Within PBEsol, Al1 B1 Ga2 P4 (No. 8) is found to have an average bond length from Ga to its 4 closest atoms of 2.315 angstrom.
A two-dimensional crystal of Al1 Ga1 In2 Se6 (No. 8) (1L) was studied in HSE06@PBE, where its electron affinity (EA) equals 3.95 eV.
Within PBE, Au substituting for Hg (site 4 of 4) in Hg4ZnSe5 (R3m) (8.33% Au) (remark: doubtful) is found to have a M_tot per cell of 0.085 μB and a largest single-site spin moment (m_max) of 0.012 μB.
A thin (110)-oriented layer of Cu (thickness ≈ 11 Å, Ag substituted for the outermost Cu) was studied in r2SCAN, where its theoretical bandgap equals 0.00 eV.
A thin (111)-oriented layer of Ag2 O1 (thickness ≈ 8 Å, Se substituted for the outermost O) was studied in revPBE, where its electron affinity (EA) equals 4.36 eV.
Mg1 Se1 Te1 Zn1 (No. 160) was studied in PBEsol, where its volume per atom equals 27.3 Å^3/atom.
Within r2SCAN, K8 O12 Si3 Sn1 (No. 6) (remark: doubtful: the cell and its end members may not have kept one structure) is found to have an energy relative to the composition-weighted average of K₂SnO₃ and K₂SiO₃ in their Pnma forms of 37.57 meV/atom.
wurtzite CdTe (P63mc) was studied in PBE, where its theoretical bandgap equals 0.65 eV. Experimentally, CdTe (P63mc) has a band gap of 1.47 eV (film, UV-Vis absorption).
The point defect Sb_Si (site 1 of 2) in Ge2 N4 Si1 (No. 6) (x_Sb = 16.7%) was studied in PBE, where its theoretical largest Eg near the Fermi energy equals 1.542 eV and its theoretical HOMO-LUMO energy gap ΔEHL equals 0.000 eV.
Within LDA, BaSrTiSnO6 (Pmm2) is found to have an enthalpy of formation of -3.04 eV/atom.
the (110) CsCl-type CsBr surface (18.0 Å slab) was studied in PBEsol, where its γ_surf equals 0.15 J/m².
The (100) surface of Ni2Al5 (C2/m) (8.9 Å film) was studied in r2SCAN+rVV10, where its theoretical bandgap equals 0.00 eV.